DFT results

NaCl-type GaN / GFN1-xTB (tight binding) / volume: 11.0 Å³ per atom [measured: GaN (P63mc): volume = 11.52 Å³/atom (diffraction)]
RuRhCo2 [P3m1] / DFT (PBEsol) / volume: 12.1 Å³ per atom
Mg3BiPAs2 [P-6m2], at 1 GPa / PET-OMAD-S+D3(BJ) (machine-learned potential) / volume: 27.6 Å³ per atom
PtTe2 [P-3m1] / PBE+D3(BJ) / volume: 24.1 Å³ per atom [measured: volume = 24.43 Å³/atom (diffraction)]
Zn2SSe [P3m1], -1% uniaxial strain along [0001] / MACE-MPA-0 (machine-learned potential) / volume: 21.9 Å³ per atom
CdZn3S2Se2 [Cmm2], +0.8% biaxial strain in the (100) plane / DFT (PBE) / volume: 23.4 Å³ per atom
WSSe [Pm], -1.2% biaxial strain in the (001) plane / GFN1-xTB (tight binding) / volume: 17.5 Å³ per atom
SiC [R-3m], +1.6% uniaxial strain along [11-20] / SevenNet-l3i5 (machine-learned potential) / volume: 11.4 Å³ per atom [measured: unstrained SiC (R3m): volume = 10.33 Å³/atom (diffraction)]
WSi3O8 [C2], +2% uniaxial strain along [001] / DFT (PBEsol) / volume: 16.6 Å³ per atom
Cs2AuF4 [I4/mmm], -1.2% biaxial strain in the (001) plane / DFT (PBEsol) / volume: 21.3 Å³ per atom
MnP-type NiSi [Pnma], +1.2% uniaxial strain along [001] / DFT (r2SCAN) / volume: 11.9 Å³ per atom [measured: unstrained NiSi (Pnma): volume = 12.09 Å³/atom (diffraction)]
PdSi [P2_13] / MACE-MPA-0 (machine-learned potential) / volume: 14.2 Å³ per atom [measured: PdSi (Pnma): volume = 14.65 Å³/atom (diffraction)]
HfTi2VO8 [Pmmm] / CHGNet 0.3.0 (machine-learned potential) / volume: 11.1 Å³ per atom
GeSnSSe [R3m] / DFT (PBEsol) / volume: 22.8 Å³ per atom
Li2TaNbO6 [R3] / DFT (PBEsol) / volume: 10.5 Å³ per atom
TaIrCoAl [P4mm] / DFT (PBEsol) / volume: 13.5 Å³ per atom
L12 Au3Ni / SevenNet-0 (machine-learned potential) / volume: 16.4 Å³ per atom
half-Heusler ScNiSb / DFT (PBEsol) / volume: 18.3 Å³ per atom
WMoS3Te [P3m1] / MACE-MPA-0+D3(BJ) (machine-learned potential) / volume: 19.1 Å³ per atom
TiWAl [Fmm2], -0.8% uniaxial strain along [010] / DFT (PBEsol) / volume: 15.6 Å³ per atom
AlSiGeNbO8 [I-4m2] / DFT (r2SCAN) / volume: 10.1 Å³ per atom
AlBNP [R3m] / DFT (r2SCAN) / volume: 11.5 Å³ per atom
cubic CsPbBr3 / SevenNet-l3i5 (machine-learned potential) / volume: 43.5 Å³ per atom [measured: volume = 40.45 Å³/atom (diffraction)]
TiN / revTPSS / volume: 9.5 Å³ per atom [measured: volume = 9.51 Å³/atom (diffraction)]